Computed values

At the r²SCAN+rVV10 level, Li2CuO2 (Immm) shows a bulk modulus B of 104 GPa.
At the r²SCAN+rVV10 level, Tm2Te3 (R-3m) (no spin) shows a bulk modulus B of 28 GPa.
According to r2SCAN meta-GGA, cobalt aluminum silicide (Co₂AlSi₂) (Cmcm, #63) has a bulk modulus B of 192 GPa.
At the r2SCAN meta-GGA level, delafossite RhAgO₂ shows a bulk modulus B of 164 GPa.
At the DFT (PBE) level, GdPd₂In intermetallic (Fm3̄m, #225) shows a bulk modulus B of 98 GPa.
At the r²SCAN+U level, iron technetium oxide (FeTcO₄) (C2/m, #12) shows a bulk modulus B of 212 GPa.
According to r2SCAN meta-GGA, SrRh2B2 (Fddd) has a bulk modulus B of 152 GPa.
According to r2SCAN meta-GGA, europium silver antimonide (EuAgSb) (P6₃/mmc, #194) has a bulk modulus B of 49 GPa. Measurements on it find a bulk modulus of 48.9 GPa (hexagonal, Ag site fully occupied, ceramic, ultrasonic sound velocities).
According to r2SCAN meta-GGA, lithium hexafluorobismuthate (P4₂/m, #84) has a bulk modulus B of 8 GPa.
At the r²SCAN+rVV10 level, Rb3Cr5O10 (Cm) shows a bulk modulus B of 103 GPa.
According to r2SCAN meta-GGA, vanadium aluminum boride (VAlB₃) (Cmcm, #63) has a bulk modulus B of 237 GPa.
According to r2SCAN meta-GGA, YReIr (Imma) (no spin) has a bulk modulus B of 211 GPa.
At the r2SCAN meta-GGA level, Pt₅SiSb (P4/mmm, #123) shows a bulk modulus B of 211 GPa.
At the r2SCAN meta-GGA level, calcium lanthanum selenide (CaLa₂Se₄) (I4̄2d, #122) (non-spin-polarized) shows a bulk modulus B of 58 GPa.
At the r2SCAN meta-GGA level, Y₂ScCu₃Al₃ intermetallic (Amm2, #38) shows a bulk modulus B of 92 GPa.
According to r²SCAN+U, post-perovskite manganese(III) oxide (Cmcm, #63) has a bulk modulus B of 191 GPa. As measured, Mn2O3 (phase not stated) has a bulk modulus of 169.1 GPa.
According to r²SCAN+rVV10, CaTm2O4 (Fd-3m) has a bulk modulus B of 134 GPa.
At the r2SCAN meta-GGA level, Cr₂Ir₃ intermetallic (P3̄m1, #164) shows a bulk modulus B of 261 GPa.
At the r2SCAN meta-GGA level, potassium sodium cobalt arsenide (KNaCo₄As₄) (P4/mmm, #123) shows a bulk modulus B of 55 GPa.
At the r2SCAN meta-GGA level, AcNi₂Sn₂ intermetallic (P2₁/m, #11) (non-spin-polarized) shows a bulk modulus B of 94 GPa.
At the r²SCAN+U level, Rb3MnF7 (P4/mbm) shows a bulk modulus B of 30 GPa.
According to DFT (PBE), Ti₄AlN₃ MAX phase has a bulk modulus B of 198 GPa. When it is measured, the bulk modulus is 216 GPa (powder, synchrotron X-ray diffraction in a diamond anvil cell to 55 GPa).
According to r²SCAN+rVV10, cesium mercury selenide (Cs₂HgSe₂) (Pbam, #55) has a bulk modulus B of 16 GPa.
According to r2SCAN meta-GGA, LiLu₃Mg₂Ga₃ intermetallic (Amm2, #38) has a bulk modulus B of 64 GPa.